Simulation summary

CrVO4-type InO4V
functional: MS2
calculated band gap: 3.4 eV

3R-TaS2 (space group R3m), sheet, 2 layers
functional: DFT (LDA)
calculated band gap: 0.0 eV

In2AlP2Sb (space group P-3m1), (11-20) surface, 3.8 Å film
functional: DFT-PBEsol
calculated band gap: 0.0 eV

lithium silver fluoride (Li3Ag2F5) (space group Immm)
functional: DFT-PBEsol
calculated band gap: 0.8 eV

GeSc2Se2Te2 (space group Imm2)
functional: DFT-HSE06
calculated band gap: 0.9 eV

vacancy-ordered double perovskite Cs2I6Te
functional: HSE06@PBE
calculated band gap: 1.8 eV
lab value: optical gap = 1.59 eV (UV-vis reflectance)

Al6As5P (space group P31m)
functional: DFT-PBE
calculated band gap: 1.8 eV

barium yttrium arsenide (BaYAs) (space group I4/mmm)
functional: DFT-PBE
calculated band gap: 0.0 eV

BPS4(100) surface (space group I-4), t_film = 7.9 Å
functional: PBE0@PBE
calculated band gap: 3.7 eV
lab value: bulk BPS4 (alloy, Ibam): band gap = 3.3 eV (UV-vis-NIR spectroscopy)

Sn3PbSeS3 (space group P4/mmm)
functional: r²SCAN+SOC
calculated band gap: 0.0 eV

niobium vanadium oxide (NbVO5) (space group Cm)
functional: DFT-HSE06
calculated band gap: 3.1 eV

Mo-Al compound Mo3Al (space group Immm), (010) slab, t_film = 6.6 Å
functional: DFT-r2SCAN
calculated band gap: 0.0 eV
lab value: bulk Mo3Al (A15, Pm-3n): band gap = 0 eV (a metal, no gap)

ordered Mg0.6Zn0.4O(100) surface (space group C2/m), t_film = 4.3 Å
functional: DFT-PBE
calculated band gap: 0.0 eV

ordered PtGe0.5Si0.5(100) surface (space group Pmma), t_film = 9.8 Å
functional: DFT (LDA)
calculated band gap: 0.0 eV

CuOSY(11-20) surface (space group R3m), t_film = 7.6 Å
functional: HSEsol
calculated band gap: 2.8 eV

Au4PbSiP2Sb2 (space group Amm2)
functional: DFT (LDA)
calculated band gap: 0.0 eV